Simulation summary

AM05 gives ordered ZnS$_{0.5}$Se$_{0.5}$ (No. 156) (+0.75% uniaxial strain along [0001]) a volume of 21.5 Å³/atom.
PBEsol0+SOC gives ordered Cd$_{0.8}$Hg$_{0.2}$Te (No. 160) a volume of 33.8 Å³/atom.
DFT-r2SCAN gives ScVO4 (P2/c) a volume of 10.2 Å³/atom. In experiments on ScVO4 (I41/amd), the volume is 11.72 Å³/atom (diffraction).
PET-MAD-S 1.6 (machine-learned potential) predicts that ordered In$_{0.5}$Al$_{0.5}$P$_{0.5}$As$_{0.5}$ (No. 156) (at 3 GPa) has a volume of 23.3 Å³/atom.
SevenNet-0+D3(BJ) (machine-learned potential) gives Hg7Se6Te (R3m) (at 2 GPa) a volume of 29.2 Å³/atom.
DFT-HSE06 gives LaMg$_{4}$Si$_{3}$ (No. 123) a volume of 21.3 Å³/atom.
DFT-r2SCAN gives Li$_{2}$CsSb (No. 166) a volume of 32.5 Å³/atom.
DFT-HSE06 predicts that KGe$_{2}$H$_{3}$O$_{5}$ (No. 1) has a volume of 15.0 Å³/atom.
TM gives Ni$_{2}$CoSi$_{6}$ (No. 164) a volume of 12.6 Å³/atom.
r2SCAN+SOC predicts that K2Li4AsSb (Pmm2) has a volume of 25.4 Å³/atom.
HSE06+D3(BJ) predicts that NbVS3Te (P3m1) has a volume of 18.9 Å³/atom.
DFT-r2SCAN gives LuLaO$_{3}$ (No. 62) (-2% uniaxial strain along [100]) a volume of 14.5 Å³/atom.